Computed values

According to MACE-MPA-0 (machine-learned potential), Mg3RuC4 [No. 71] has an enthalpy of formation of 0.20 eV/atom. At the PBE+D3(BJ) level, NbW3Se6Te2 [No. 6] shows an enthalpy of formation of -0.50 eV/atom. At the r²SCAN level, HfZrNbN3 [No. 107] shows an enthalpy of formation of -1.74 eV/atom. According to PET-OMAD-S+D3(BJ) (machine-learned potential), LiAlSi2N4 [No. 82] has an enthalpy of formation of -1.40 eV/atom. At the GGA-PBE level, CaPd2Ge2 [No. 139] (remark: doubtful: it includes the strain energy of another functional's geometry) shows an enthalpy of formation of -0.69 eV/atom. According to r2SCAN+rVV10, Sn2WMoS8 [Pmm2] (remark: doubtful: it includes the strain energy of another functional's geometry) has an enthalpy of formation of -0.41 eV/atom. In experiments on CaSi2 (R-3m), the formation enthalpy is -113 kJ/mol (give or take 0.017, at 298 K, from vapour pressures by Knudsen effusion). At the PET-MAD-S 1.6 (machine-learned potential) level, 6R-CaSi2 shows an enthalpy of formation of -0.42 eV/atom. At the MACE-MPA-0+D3(BJ) (machine-learned potential) level, Li2BaTa2O7 [No. 139] shows an enthalpy of formation of -2.98 eV/atom. At the PET-MAD-S 1.6 (machine-learned potential) level, In3Al3PSb5 [No. 156] shows an enthalpy of formation of -0.23 eV/atom. According to GGA-PBE, BaPbTi2O6 [No. 123] has an enthalpy of formation of -2.69 eV/atom. At the DFT-LDA level, MnFePd6 [No. 123] (remark: doubtful: it includes the strain energy of another functional's geometry) shows an enthalpy of formation of -0.09 eV/atom. According to MACE-MPA-0 (machine-learned potential), La3ScO6 [No. 8] has an enthalpy of formation of -3.58 eV/atom. According to PET-OMat-S (machine-learned potential), TiVMnCo [No. 99] has an enthalpy of formation of -0.30 eV/atom. At the GGA-PBE level, In4GaP5 [I-4m2] shows an enthalpy of formation of -0.26 eV/atom. At the TPSS level, Ti2Cd [No. 139] shows an enthalpy of formation of -0.08 eV/atom. According to PBE+D3(BJ), W2S3Te [No. 156] has an enthalpy of formation of -0.68 eV/atom. At the r²SCAN level, PbSrHf2O6 [Amm2] (remark: doubtful: it includes the strain energy of another functional's geometry) shows an enthalpy of formation of -3.16 eV/atom. At the MACE-MPA-0 (machine-learned potential) level, CaCdHg6S8 [No. 111] shows an enthalpy of formation of -0.41 eV/atom. According to PET-MAD-S 1.6 (machine-learned potential), InAl7 [No. 166] has an enthalpy of formation of 0.07 eV/atom. According to GGA-PBE, In3Cu5O4 [C2/m] has an enthalpy of formation of -0.44 eV/atom. According to r2SCAN+rVV10, Sn2InTaO6 [No. 123] has an enthalpy of formation of -1.88 eV/atom. According to r²SCAN, PbNbO3 [No. 221] (remark: doubtful: it includes the strain energy of another functional's geometry) has an enthalpy of formation of -2.13 eV/atom. At the GGA-PBE level, PbTiO2S [P4/mmm] shows an enthalpy of formation of -1.71 eV/atom. According to r²SCAN, a free-standing 2D crystal of CaMg2Cl6 (remark: doubtful: it includes the strain energy of another functional's geometry) has an enthalpy of formation of -2.30 eV/atom. According to AM05, Ta2S5 [No. 12] (remark: doubtful: it includes the strain energy of another functional's geometry) has an enthalpy of formation of -0.57 eV/atom. At the r2SCAN+rVV10 level, WMo2VTeO7 [No. 8] (remark: doubtful: it includes the strain energy of another functional's geometry) shows an enthalpy of formation of -1.85 eV/atom. According to revPBE, Ta2Al3C4 [No. 194] (remark: doubtful: it includes the strain energy of another functional's geometry) has an enthalpy of formation of -0.30 eV/atom. According to PET-MAD-S 1.6 (machine-learned potential), GaSn4 [Ccce] (remark: doubtful: it relaxed to a cell whose proportions differ from the given one's by over 8%) has an enthalpy of formation of 0.20 eV/atom. At the GGA-PBEsol level, Hg8S2Se3Te3 [No. 6] shows an enthalpy of formation of -0.23 eV/atom. In experiments on TiCu (P4/nmm), the formation enthalpy is -22.25 kJ/mol, or -0.1153 eV/atom (calorimetry). At the r²SCAN level, γ-TiCu [No. 129] (remark: doubtful: it includes the strain energy of another functional's geometry) shows an enthalpy of formation of -0.14 eV/atom. At the PET-OMat-S (machine-learned potential) level, Au3CuNi2Sn2 [Amm2] shows an enthalpy of formation of -0.01 eV/atom. According to SevenNet-l3i5 (machine-learned potential), Na3NbS4 [No. 215] has an enthalpy of formation of -1.07 eV/atom.